DFT results

Formula, Space group, Case, experimental value, Theory, Remark, Result
K3SmGa3B12S12I, P6322, -, optical gap = 2.35 eV (diffuse reflectance), LDA, 4f levels left out, calculated energy band gap 2.44 eV
Ni2SiO4, Fd-3m, -, "C44 = 106 GPa (single crystal, 293 K, Brillouin spectroscopy)", HSE06, -, C33 369 GPa; C44 109 GPa; C66 109 GPa
cubic Laves phase CePt2, -, -, -, r2SCAN+rVV10, -, formation energy per atom -1.10 eV atom⁻¹
Ti2SnC MAX phase, -, -, "shear modulus = 83.9 GPa, Young's modulus = 207.4 GPa, Poisson's ratio = 0.24", rev-vdW-DF2, -, rigidity modulus μ of the isotropic aggregate 96.6 GPa; Young's modulus (isotropic average) 236 GPa; ν (polycrystalline) 0.224; C11 270 GPa; C12 85.3 GPa; C13 76.2 GPa
hexagonal CaTa4O11, P6_322, -, volume = 12.84 Å³/atom (diffraction), PBE, -, V/N 13.2 Å^3/atom
B2 IrAl, Pm-3m, -, a = 2.985 Å (B2), BLYP, -, cell parameter a 3.051 Å
orthorhombic Ag8GeS6, Pna2_1, on the r2SCAN structure, "band gap = 1.39 eV (single crystal, photocurrent quantum yield spectra)", "G0W0 from r2SCAN, plus r2SCAN's shift by spin-orbit coupling", -, calculated E_g^dir 1.49 eV
orthorhombic CrOCl, Pmmn, -, formation enthalpy = -139 kcal/mol, PBEsol, -, formation energy per atom -1.61 eV atom⁻¹